Computed values

compound; space group; system; functional; remark; bulk modulus [GPa]; experiment
InGa4As5; I-4; -; r²SCAN; -; 70; -
Mn3PtCu2Sb3; P3m1; -; PET-OMat-S (machine-learned potential); -; 80; -
In2AlP2As; Cm; -; GGA-PBEsol; -; 69; -
Cd4AgGaO6; P2/m; -; MACE-MPA-0 (machine-learned potential); -; 94; -
Mo3C2Si; P63/mmc; -; SevenNet-l3i5 (machine-learned potential); -; 232; -
In2NP; P-4m2; -; revPBE; -; 75; -
PbAs2O6; P-31m; on the lattice of HgAs2O6; vdW-DF; -; 142; -
face-centered cubic Pd; -; -; GGA-PBEsol; doubtful; 207; bulk modulus 193.06 GPa (cubic, 298 K)
Na6SbBi; P-6m2; -; PET-MAD-S 1.6 (machine-learned potential); -; 20; -
GeSi7; I-42m; -; r²SCAN; -; 95; -
In3Ga3P4Sb2; P3m1; -; PET-OMat-S (machine-learned potential); -; 52; -
Al3PAs2; Imm2; -; GGA-PBEsol; -; 77; -
CdCoAl4; Pmma; -; MACE-MPA-0 (machine-learned potential); -; 82; -
LiCd5O3F5; R3m; -; SevenNet-l3i5+D3(BJ) (machine-learned potential); -; 70; -
Pb2Mg2SeTe3; Pmmm; -; MACE-MPA-0 (machine-learned potential); -; 43; -
TaNbN2; P4/mmm; -; PET-OMat-S (machine-learned potential); -; 281; -
LaNbO4; P2/c; lattice fixed to that of YNbO4; GGA-PBEsol; -; 222; LaNbO4 (C2/c): bulk modulus 111 GPa (high-pressure study to 3.3 GPa)
zincblende CdTe; -; -; revPBE+D3(BJ); -; 44; bulk modulus 42.4 GPa (cubic, 298 K)
AgInTe2; R3m; -; MACE-MPA-0 (machine-learned potential); -; 34; AgInTe2 (chalcopyrite, I-42d): bulk modulus 29.6 GPa
KLiNb2O6; R3; -; MACE-MPA-0 (machine-learned potential); -; 50; -
Ba2OsAlO6; Fm-3m; -; GGA-PBEsol; not the ground state; 173; -
TiNiSi; P-62m; -; SevenNet-0 (machine-learned potential); -; 171; -
Ga3AlSbAs3; Cm; -; GFN1-xTB (tight binding); -; 58; -
ZrVN2; P-6m2; -; SevenNet-0 (machine-learned potential); -; 271; -
CaZn3O4; I-42m; -; GGA-PBEsol; -; 125; -
ScYAlN3; P3m1; on the lattice of ScInAlN3; PET-MAD-S 1.6 (machine-learned potential); -; 237; -
Na2TaNbO6; R3; -; MACE-MPA-0+D3(BJ) (machine-learned potential); -; 82; -
SrZrN2; R-3m; -; GGA-PBEsol; -; 163; -
B1 PbS; -; -; GGA-PBEsol; -; 60; bulk modulus 58.6 GPa (galena, single crystal, 298 K, adiabatic)
AuSbTe2; P3m1; -; SevenNet-0 (machine-learned potential); -; 36; -
Mg2CdCo3O6; P3m1; -; PET-OMat-S (machine-learned potential); -; 149; -
β-GaN; -; -; optB88-vdW; -; 170; GaN (P63mc): bulk modulus 200 GPa (recommended rounded value)